formula & space group & case & theory & remark & result & experiment \\
\hline
monoclinic Bi$_2$InSr & C2/m, no. 12 & - & r²SCAN & - & theoretical band gap 0.00 eV & - \\
rhombohedral Cd$_2$Mg$_5$O$_7$ & R3m, no. 160 & - & r²SCAN & - & effective mass of electrons 0.36 mₑ & - \\
rhombohedral GeTa$_2$V$_3$ & R$\bar{3}$m, no. 166 & - & GGA-PBEsol & - & average DOS within approximately ±0.2 eV of the Fermi level 0.986 states/eV per atom; G$_{VRH}$ 80.78 GPa; Young's modulus (Voigt–Reuss–Hill average) 214.3 GPa; elastic modulus C$_{11}$ 283.0 GPa; elastic modulus C$_{12}$ 160.9 GPa; elastic modulus C$_{13}$ 149.9 GPa & - \\
tetragonal HfO$_4$Sn & I$\bar{4}$m2, no. 119 & - & vdW-DF & - & volume 15.0 A^3/atom & - \\
tetragonal CdRh$_5$ & P4/mmm, no. 123 & uniaxial [110] strain of +2.4%, laterally clamped & PET-OMAD-S (machine-learned potential) & - & total energy per atom referenced to zero strain 9.573 meV atom⁻¹; stress along the uniaxial loading direction (positive for tension) 8.549 GPa & - \\
wurtzite ZnTe & P63mc & +2.25% shear strain between [1-100] and [11-20] & bond-order (force field) & - & total energy per atom referenced to zero strain 0.909 meV atom⁻¹; shear stress τ 0.474 GPa & - \\
tetragonal HgPtTi & P4/nmm, no. 129 & - & GGA-PBEsol & - & average DOS within approximately ±0.2 eV of the Fermi level 0.898 states/eV per atom; G$_{VRH}$ 37.54 GPa; Young's modulus (Voigt–Reuss–Hill average) 102.7 GPa; elastic modulus C$_{11}$ 174.3 GPa; elastic modulus C$_{12}$ 138.1 GPa; elastic modulus C$_{13}$ 110.3 GPa & - \\
cubic HgKRbTe & F$\bar{4}$3m, no. 216 & - & AM05 & without LO-TO splitting & highest phonon wavenumber at q = 0 (without LO–TO splitting) 111 cm-1 & - \\
CaLuSeS & R3m & - & HSE & - & average DOS within approximately ±0.2 eV of the Fermi level 0.290 states/eV per atom; average Fermi velocity 7.243 10⁵ m/s; G$_{VRH}$ 48.96 GPa; Young's modulus (Voigt–Reuss–Hill average) 120.3 GPa; elastic modulus C$_{11}$ 137.0 GPa; elastic modulus C$_{12}$ 34.47 GPa & - \\
Mg2AuAg & Fm-3m & started as Fm-3m & HSE & - & average DOS within approximately ±0.2 eV of the Fermi level 0.243 states/eV per atom; average Fermi velocity 14.29 10⁵ m/s & - \\
cubic Rh$_7$Ti & Fm$\bar{3}$m, no. 225 & under biaxial strain of +1% in the (001) plane & r²SCAN+SOC & - & volume 14.0 A^3/atom & - \\
orthorhombic IrO$_4$Pd & Cmmm, no. 65 & - & MS2 & - & average DOS within approximately ±0.2 eV of the Fermi level 0.328 states/eV per atom; spin polarization around the Fermi energy -4.07 %; highest spin magnetic moment among all atomic sites 0.589 μB & - \\
orthorhombic ScV$_5$ & Cmmm, no. 65 & lattice fixed to that of ScMo$_5$ & MVS & - & average DOS within approximately ±0.2 eV of the Fermi level 1.516 states/eV per atom & - \\
monoclinic Au$_4$Ca$_3$Li$_4$Y & Cm, no. 8 & - & GGA-PBEsol & - & volume 21.0 A^3/atom & - \\
Cd3HgS3Se & R3m & - & GGA-PBEsol & - & volume 25.7 A^3/atom & - \\
cubic InO$_6$RuSr$_2$ & Fm$\bar{3}$m, no. 225 & lattice fixed to that of Sr$_2$RuAlO$_6$ & WC & - & magnetic moment 0.29 Bohr magnetons per atom & - \\
tetragonal Li$_2$NaS$_4$Ta & P$\bar{4}$2m, no. 111 & under biaxial strain of +1.5% in the (001) plane & GW (G0W0@HSE06) & - & theoretical minimum direct energy gap 6.090 eV & - \\
trigonal CdPb$_5$S$_5$Se & P3m1, no. 156 & under uniaxial strain of -1% in the [0001] direction & MACE-MPA-0 (machine-learned potential) & - & total energy per atom referenced to zero strain 0.341 meV atom⁻¹; stress along the uniaxial loading direction (positive for tension) -0.411 GPa & - \\
alpha-Bi$_2$O$_5$Se & Aem2, no. 39 & - & rVV10 & - & lowest zone-centre optic mode frequency (negative when imaginary) 11.03 cm-1 & - \\
trigonal CPSb$_2$Zr$_4$ & P$\bar{3}$m1, no. 164 & - & r²SCAN & - & formation enthalpy -1.05 eV/atom & - \\
trigonal In$_7$Sb$_2$ & P$\bar{3}$1m, no. 162 & - & PET-OMat-S (machine-learned potential) & - & volume 27.9 A^3/atom & - \\
CaLaZn4 & Imm2 & - & GGA-PBEsol & - & average DOS within approximately ±0.2 eV of the Fermi level 0.734 states/eV per atom; G$_{VRH}$ 22.38 GPa; Young's modulus (Voigt–Reuss–Hill average) 59.18 GPa; polycrystalline Poisson's ratio ν (Hill average) 0.322; polycrystalline longitudinal sound velocity 3.811 km s⁻¹; isotropic aggregate V$_S$ 1.952 km s⁻¹ & - \\
orthorhombic Al$_2$IrY & Cmcm, no. 63 & - & DFT-LDA & - & volume 18.1 A^3/atom & - \\
tetragonal ordered Ga$_{0.2}$Al$_{0.8}$Sb & I$\bar{4}$m2, no. 119 & - & r²SCAN & - & volume 29.4 A^3/atom & - \\
triclinic F$_2$H$_3$ & P1, no. 1 & - & HSE06+D3(BJ) & - & theoretical band gap 10.26 eV & - \\
cubic SrTl & Pm$\bar{3}$m, no. 221 & - & DFT-LDA & - & volume 30.9 A^3/atom & volume = 32.58 Å³/atom (diffraction) \\
tetragonal Hf$_2$InLi & P4/mmm, no. 123 & - & PET-OMat-S (machine-learned potential) & - & elastic modulus C$_{44}$ 61.11 GPa; polycrystalline Poisson's ratio ν (Hill average) 0.314; polycrystalline longitudinal sound velocity 3.539 km s⁻¹; isotropic aggregate V$_S$ 1.843 km s⁻¹; Debye temperature derived from elastic moduli 226.2 K & - \\
tetragonal CuNi$_2$Si & I4/mmm, no. 139 & - & GGA-PBEsol & - & lowest zone-centre optic mode frequency (negative when imaginary) 165.8 cm-1 & - \\
BaPb2O3 & Immm & - & DFT-LDA & - & lowest zone-centre optic mode frequency (negative when imaginary) -218.4 cm-1 & - \\
Ge2Sn5Si & Cmm2 & +1.5% biaxial strain in the (001) plane & MS2 & - & average DOS within approximately ±0.2 eV of the Fermi level 0.092 states/eV per atom & - \\
In2GaAl3Sb6 & P-4m2 & - & DFT-LDA & - & direction-averaged hole mass m$_h$ (harmonic mean) 0.097 mₑ & - \\
orthorhombic zirconium germanate & Cmmm, no. 65 & under biaxial strain of +0.75% in the (001) plane & revTPSS & - & theoretical band gap 1.54 eV & - \\